{"compound": "TiTaO4", "space_group": "#14", "method": "r2SCAN+U", "bulk elastic modulus [GPa]": 226}
{"compound": "Y2ZnGaGeAsO2", "space_group": "R3m", "method": "r2SCAN+rVV10", "E_f [eV/atom]": -1.91}
{"compound": "Cu2ZnGeTe4", "space_group": "Pc", "system": "temperature: 300", "method": "Boltzmann equation in PET-MAD, on a structure that the potential relaxed and DFT didn't", "fractional contribution of the wave-like channel to κ_ph at T = 300 K from the BTE using a machine-learning potential (MLP) [%]": 1.25, "four-phonon scattering rate normalized to the total rate for heat-carrying phonons at 300 K (BTE with MLP force constants) [%]": 16.5, "mean free path above which phonons carry half of the heat at 300 K (Boltzmann transport, machine-learned potential) [nm]": 143.9, "lattice thermal conductivity κ_a at 300 K (Boltzmann transport, ML potential) [W/(m K)]": 7.55, "lattice contribution to the thermal conductivity along b at 300 K (Boltzmann transport, ML interatomic potential) [W/(m K)]": 7.44, "MLIP-based BTE lattice thermal conductivity along c at 300 K [W/(m K)]": 8.25, "observed": "Cu2ZnGeTe4 (I-4): thermal conductivity 3.8 W/(m K) (295 K, less the electrons' part, lattice part)"}
{"compound": "Sr3MnV2O8", "space_group": "#26", "method": "r²SCAN", "remark": "the magnetic order is undecided", "maximum local magnetic moment [Bohr magnetons]": 3.44, "magnetisation μ_0M [T]": 0.30, "modulus of the electron spin polarization P(E_F) [%]": 63, "lowest energy among non-FM spin configurations, referenced to FM [meV per magnetic atom]": -29}
{"compound": "CuBe2O3", "space_group": "#131", "method": "r2SCAN+U", "E_f [eV/atom]": -2.28}
{"compound": "Sr4GeSiB4O14", "space_group": "P1", "method": "r²SCAN", "bulk elastic modulus [GPa]": 103}
{"compound": "Ba3AlO4F", "space_group": "#62", "system": "temperature: 300", "method": "Boltzmann equation in PET-MAD, on a structure that the potential relaxed and DFT didn't", "mean lattice thermal conductivity κ_L at 300 K (BTE, machine learning potential) [W/(m K)]": 1.32, "lattice thermal conductivity along the most conductive direction at 300 K from the Boltzmann transport equation with a machine-learned potential [W/(m K)]": 1.36, "lattice thermal conductivity along the least conductive direction at 300 K (BTE, machine-learned potential) [W/(m K)]": 1.26, "κ_L anisotropy (max/min) at 300 K from the phonon BTE with an ML potential": 1.08, "mean lattice contribution to the thermal conductivity at 300 K with all elements monoisotopic (Boltzmann equation, machine-learnt potential) [W/(m K)]": 1.33, "MLIP-BTE average phonon linewidth normalized by frequency at 300 K [%]": 5.21}
{"compound": "Li4YMgP3", "space_group": "#160", "method": "r2SCAN+rVV10", "net magnetization [μB/atom]": 0.00}
{"compound": "Mo", "space_group": "Im-3m", "method": "anisotropic Eliashberg theory in r2SCAN", "anisotropic Eliashberg T_c (r2SCAN, with any spin-orbit correction) [K]": 1.0}
{"compound": "Mg3NbN3F", "space_group": "Pmmm", "method": "r²SCAN", "maximum local magnetic moment [Bohr magnetons]": 0.23, "magnetisation μ_0M [T]": 0.00, "modulus of the electron spin polarization P(E_F) [%]": 0.00, "lowest energy among non-FM spin configurations, referenced to FM [meV per magnetic atom]": -6}
{"compound": "Cu2Ta4O11", "space_group": "#15", "system": "compare: mixture", "method": "LDA against the same mixture relaxed again", "ΔE_LDA vs. competing-phase mixture [meV per atom]": 22}
{"compound": "Rb2ZnSiTe4", "space_group": "I-42m", "method": "HSE06", "computed minimum direct band gap [eV]": 2.13, "computed SOC-corrected band gap [eV]": 1.68, "D_calc [g cm⁻³]": 4.61, "energy above the lowest-energy combination of other phases [meV per atom]": 19}
{"compound": "Sr2Pd9Sb3", "space_group": "C2/c", "system": "(001) surface", "method": "r²SCAN", "surface energy per unit area [J/m2]": 0.99}
{"compound": "ZnGa5Al6Nb3O24", "space_group": "#8", "system": "(10-1) slab", "method": "r²SCAN", "surface energy per unit area [J/m2]": 1.10}
{"compound": "CdSiO3", "space_group": "C2/c", "method": "r²SCAN", "net magnetization [μB/atom]": 0.00}
{"compound": "ordered ZnHf0.5Zr0.5N2", "space_group": "#26", "method": "r²SCAN", "rigidity modulus [GPa]": 48.1, "Young's modulus [GPa]": 130}